{"formula": "Ti2Cu", "sg": "I4/mmm", "observed": "formation enthalpy = -24.6 kJ/mol (calorimetry)", "xc": "DFT-r2SCAN", "energy of formation [eV/atom]": -0.1}
{"formula": "SbTeBr", "sg": "P3m1", "xc": "r2SCAN+rVV10", "volume [Å³/atom]": 33}